Computed values

With r2SCAN+rVV10, we obtain for ZrPtSe3Te (P3m1) a computed band gap of 0.00 eV.
Calculations on Nb3Al5As (C2) with HSE06 yield a computed band gap of 0.00 eV.
Calculations on rock-salt CaO (Fm-3m) (-1.5% uniaxial strain along [110]) with DD-RSH-CAM yield a computed band gap of 6.94 eV. Experiment gives unstrained CaO (Fm-3m) a band gap of 6.9 eV (direct, from optical data).
Calculations on ScGaAlN3 (P3m1) (+1.5% biaxial strain in the (0001) plane) with TM yield a computed band gap of 1.39 eV.
Calculations on FeC2N2S2 (C2/m) with r2SCAN+rVV10 (remark: not the ground state) yield a computed band gap of 0.36 eV. In experiments on it, the band gap is 3.2 eV (powder, diffuse reflectance).
With LDA, we obtain for AgAsSe (P-3m1) (on the lattice of CuAsSe) a computed band gap of 0.00 eV.
Calculations on SrMg5Bi4 (P-3m1) with HSE06 yield a computed band gap of 0.57 eV.
Calculations on HfZrS4 (P-3m1) (2 + 2 superlattice) with LDA yield a computed band gap of 0.70 eV.